1. Sr2Bi2Se5 (No. 164): vdW-DF-cx volume 29 Å³ per atom
2. NiAs2O4 (No. 135): r2SCAN+U volume 14 Å³ per atom
3. Sr3Ga3N5 (No. 2): DFT (r2SCAN) volume 15 Å³ per atom
4. Sc2SbTe (No. 166): DFT (r2SCAN) volume 26 Å³ per atom
5. Ni2MnSi (No. 225): DFT (r2SCAN) volume 11 Å³ per atom
6. DyAgHg (No. 194), spin-paired calculation: DFT (r2SCAN) volume 22 Å³ per atom
7. V3B4 (No. 71): DFT (r2SCAN) volume 8 Å³ per atom [lab value: volume = 8.52 Å³/atom (diffraction)]
8. Sr2BiRhO6 (C2/m): DFT (r2SCAN) volume 14 Å³ per atom